DFT results

Q: What does PBEsol give for a neutral S-on-W antisite defect (S_W) (site 1 of 2) in a sheet of NbW₂S₆ (27 atoms/cell)?
A: The work function is 5.80 eV.

Q: What does rVV10 give for the (100) orthorhombic ruthenium diboride surface (slab thickness = 4.3 Å)?
A: The work function is 5.09 eV.

Task: estimate the SCAN result for the (100) marcasite-type iron diselenide surface (slab thickness = 16.5 Å).
Answer: work function 4.58 eV

Q: What does PBEsol give for the (112̄0) trigonal ScInGaN₃ surface (space group #156) (slab thickness = 7.9 Å)?
A: The work function is 4.35 eV.

Q: What does PBE+D3(BJ) give for an ultrathin sheet of monoclinic nickel phosphorus trisulfide (space group #12) (2L) (remark: not the ground state)?
A: The work function is 5.20 eV.

Q: What does r2SCAN+rVV10 give for the (001) surface of GaTa4Se8 (space group F-43m) (10.3 Å film)?
A: The work function is 4.58 eV.

Task: estimate the PBE+D3(BJ) result for an ultrathin sheet of trigonal ZrSeTe (space group #156) (2L) (remark: doubtful).
Answer: work function 4.89 eV

Task: estimate the r²SCAN result for the (010) orthorhombic FeNiB₂ surface (space group #31) (slab thickness = 5.1 Å).
Answer: work function 4.48 eV

Task: estimate the PBE+D3(BJ) result for a sheet of LuTaS2Se2 (space group Pm) (2 layers).
Answer: work function 5.69 eV

Q: What does PBEsol give for a (001) film of YbSi (about 8 Å thick, with As for the outermost Si) (remark: doubtful)?
A: The work function is 2.80 eV.

Q: What does optB88-vdW give for an ultrathin sheet of tantalum diselenide?
A: The work function is 5.63 eV.

Q: What does PBE give for the (100) orthorhombic MnFeGaBi surface (space group #31) (slab thickness = 6.2 Å)?
A: The work function is 4.17 eV.

Task: estimate the PBE result for the (112̄0) rhombohedral PdGa₂Al₂Ge surface (space group #160) (slab thickness = 6.4 Å).
Answer: work function 4.22 eV

Task: estimate the PBEsol result for the (001) MnP-type zirconium monotelluride surface (slab thickness = 14.0 Å).
Answer: work function 3.82 eV

Task: estimate the r²SCAN result for a (001) thin film of protactinium dicarbide (approx. thickness 9 Å, Si instead of the outermost C).
Answer: work function 5.13 eV

Task: estimate the PBEsol result for the (100) orthorhombic AuSn₂Sb₂ surface (space group #41) (slab thickness = 6.6 Å).
Answer: work function 4.27 eV

Task: estimate the r²SCAN result for the (101) surface of beta-MoGe2 (space group I4/mmm) (12.4 Å film).
Answer: work function 4.95 eV

Task: estimate the PBE result for the (010) monoclinic PdNiGeSi surface (space group #11) (slab thickness = 3.4 Å).
Answer: work function 4.57 eV

Q: What does PBEsol give for the (001) tetragonal CuAl₄ surface (space group #87) (slab thickness = 3.9 Å)?
A: The work function is 4.36 eV.

Q: What does PBE give for the (001) monoclinic palladium diphosphide surface (space group #15) (slab thickness = 5.0 Å)?
A: The work function is 5.03 eV.

Task: estimate the PBEsol result for a (110) thin film of ScPdSb (thickness t ≈ 9 Å (ordered-cell indices), Ta substitution at the outermost Sb sites).
Answer: work function 3.88 eV

Q: What does LDA give for the (110) cubic silver surface (space group #225) (slab thickness = 5.7 Å)?
A: The work function is 4.58 eV.
Measurements on it find a work function of 4.25 eV ((110) face).

Task: estimate the PBEsol result for the (101) tetragonal Th₂Al surface (space group #140) (slab thickness = 9.0 Å).
Answer: work function 3.35 eV

Q: What does PBE give for the (112̄0) trigonal AgCoNiAl₃ surface (space group #156) (slab thickness = 8.4 Å)?
A: The work function is 4.67 eV.

Q: What does PBEsol give for the (100) tetragonal Hf₃Si₂ surface (space group #127) (slab thickness = 7.0 Å)?
A: The work function is 3.90 eV.

Task: estimate the r²SCAN result for the (112̄0) Zr₂CSn MAX phase surface (slab thickness = 6.7 Å).
Answer: work function 3.23 eV

Task: estimate the PBEsol result for the (111) gamma′-TiCo₃ surface (slab thickness = 4.1 Å) (remark: doubtful).
Answer: work function 4.65 eV

Task: estimate the PBE result for a (100) thin film of nickel diantimonide (approx. thickness 10 Å, Pb instead of the outermost Sb).
Answer: work function 3.99 eV

Task: estimate the PBEsol result for the (110) tetragonal niobium arsenide surface (space group #109) (slab thickness = 7.3 Å).
Answer: work function 4.12 eV

Q: What does LDA give for the (001) B20 manganese monosilicide surface (space group #198) (slab thickness = 6.8 Å)?
A: The work function is 4.31 eV.

Task: estimate the LDA result for the (100) tetragonal lithium iron arsenide surface (space group #129) (slab thickness = 3.7 Å) (remark: doubtful).
Answer: work function 4.42 eV

Task: estimate the r²SCAN result for the (100) tetragonal YMnAs₂ surface (space group #129) (slab thickness = 5.8 Å) (remark: doubtful).
Answer: work function 3.90 eV